First-principles data

Task: estimate the HSE06@PBE result for Zn2SO in No. 8.
Answer: computed E_g^dir 2.658 eV

Task: estimate the GGA-PBE result for cubic perovskite lead metastannate in No. 221 (at 4 GPa).
Answer: computed E_g^dir 2.538 eV
In experiments on PbSnO3 (Fd-3m) at ambient pressure, the band gap is 2.8 eV (powder, UV-vis diffuse reflectance).

Task: estimate the GGA-PBEsol result for TiSiO4 (titanium orthosilicate) in No. 65 (keeping the SnSiO4 lattice).
Answer: computed E_g^dir 0.924 eV

Q: What does GGA-PBEsol give for a nanosheet of BiTeI (bismuth telluroiodide) (-1% in-plane biaxial strain)?
A: The computed E_g^dir is 1.953 eV.

Task: estimate the PBE0@PBE result for ZnO (zinc oxide) (+1% [11-20] uniaxial strain, lateral dimensions fixed).
Answer: computed E_g^dir 3.257 eV
As measured, unstrained ZnO (P63mc) has a band gap of 3.37 eV (powder, 10 K, photoluminescence).

Task: estimate the HSE06@PBE result for a nanosheet of Sn2SO (+2% in-plane biaxial strain).
Answer: computed E_g^dir 2.326 eV

Q: What does LDA give for Zr3Si5C8 in No. 156 (-1% [0001] uniaxial strain)?
A: The computed E_g^dir is 0.780 eV.

Task: estimate the rSCAN result for Sc3InAl2N6 in C2.
Answer: computed E_g^dir 2.150 eV

Q: What does GGA-PBE give for AlNbO4 (aluminum niobate) in No. 51?
A: The computed E_g^dir is 3.500 eV.

Q: What does HSE06@PBE give for InGaAl2O6 in R3 (-1.6% uniaxial strain along [0001])?
A: The computed E_g^dir is 4.771 eV.

Q: What does HSE06@PBE give for antiperovskite Na3OI (-1.2% isotropic strain within the (001) plane)?
A: The computed E_g^dir is 3.543 eV.

Task: estimate the GW (G₀W₀@LDA) result for AlN (aluminum nitride) ((0001) in-plane biaxial strain of +2%, no out-of-plane cell relaxation).
Answer: computed E_g^dir 5.159 eV
As measured, unstrained AlN (2H, P63mc) has a band gap of 6.2 eV (direct).

Q: What does GGA-PBEsol give for a nanosheet of InSb3S6?
A: The computed E_g^dir is 1.187 eV.

Task: estimate the GW (G₀W₀@PBEsol) result for MgO in P42/mnm (-2% uniaxial strain along [001]).
Answer: computed E_g^dir 5.725 eV
In experiments on unstrained MgO (magnesia, Fm-3m), the band gap is 7.8 eV.

Q: What does RPBE give for BaB2S4 in No. 9 (-1.2% isotropic strain within the (100) plane)?
A: The computed E_g^dir is 2.830 eV.

Q: What does HSE06@PBE give for MoSeTe in No. 187 (-2.25% isotropic strain within the (0001) plane)?
A: The computed E_g^dir is 1.302 eV.

Task: estimate the GW (G₀W₀@PBE) result for cubic CaTiO3 in Pm-3m.
Answer: computed E_g^dir 3.876 eV
In experiments on CaTiO3 (orthorhombic perovskite, Pnma), the smallest direct gap is 3.5 eV (Gamma-Gamma, approximate).

Task: estimate the PBE0@PBE result for Mg2H2GeO5 in No. 44 (keeping the Mg2H2SiO5 lattice).
Answer: computed E_g^dir 6.721 eV

Q: What does PBE+D2 give for MgIn2Se4 (magnesium indium selenide) in No. 227?
A: The computed E_g^dir is 0.903 eV.

Task: estimate the PBE0@PBE result for CsRbMg2Cl6 in No. 187 (-1% isotropic strain within the (0001) plane).
Answer: computed E_g^dir 7.129 eV

Task: estimate the PBE0@PBE result for CdZn3SSe3 in No. 160.
Answer: computed E_g^dir 3.021 eV

Q: What does PBE+SOC give for a nanosheet of ordered GeS0.5Se0.5?
A: The computed E_g^dir is 1.467 eV.

Task: estimate the GGA-PBEsol result for Sr2ZrSnO6 in No. 12.
Answer: computed E_g^dir 3.668 eV

Q: What does GGA-PBEsol give for Ga3P2As in P3m1?
A: The computed E_g^dir is 1.176 eV.

Task: estimate the HSE06@PBE result for SnGeSi2O8 in No. 5 (-3% isotropic strain within the (001) plane).
Answer: computed E_g^dir 5.137 eV

Q: What does B3LYP give for Zn2SiGeAs4 in Pc?
A: The computed E_g^dir is 1.858 eV.

Q: What does r2SCAN+SOC give for ScIn2BN4 in No. 156?
A: The computed E_g^dir is 0.949 eV.

Q: What does HSE06@PBE give for GeO2 (germanium dioxide) in No. 182?
A: The computed E_g^dir is 5.061 eV.
In the lab, GeO2 (rutile, P42/mnm) shows a band gap of 4.68 eV.

Task: estimate the rev-vdW-DF2 result for GeSb2Se2Te2 in No. 160 (+1.6% isotropic strain within the (0001) plane).
Answer: computed E_g^dir 0.152 eV

Task: estimate the PBE0@PBE result for CaF2 in Fm-3m (-1.5% uniaxial strain along [110]).
Answer: computed E_g^dir 10.51 eV
Experimentally, unstrained CaF2 (Fm-3m) has a smallest direct gap of 12.1 eV (far-UV reflectance).

Q: What does HSE give for LiScCoH5 in No. 129 (remark: doubtful: the step to a band edge, which was taken from another method's bands, may not hold here)?
A: The computed E_g^dir is 1.304 eV.

Q: What does B3LYP give for ZnSiN2 in R3m?
A: The computed E_g^dir is 2.581 eV.